Ca2Cu2BiAs (P-6m2) by LDA (VWN) -> calculated band gap 0.00 eV
MgZnHg2S4 (I-42m) by TASK -> calculated band gap 1.99 eV
RbLi2BiBr3Cl3 (P1), +1% biaxial strain in the (100) plane by HISS -> calculated band gap 4.81 eV
Ag<sub>4</sub>Cu<sub>4</sub>Ge (#139) by HSE06 -> calculated band gap 0.00 eV
AlYO<sub>3</sub> (#148) by LDA -> calculated band gap 4.71 eV
WZ InP, -1.5% equibiaxial strain in (10-10) by r²SCAN0 -> calculated band gap 2.42 eV [measured: InP (P63mc): band gap = 1.42 eV (nanostructure, 300 K, photoluminescence)]
AlGaS<sub>2</sub>Se (#8), -2.4% uniaxial strain parallel to [010] by evGW@r²SCAN -> calculated band gap 3.70 eV
Zn<sub>3</sub>S<sub>2</sub>Te (#119), -0.5% uniaxial strain parallel to [001] by r²SCAN-L -> calculated band gap 1.50 eV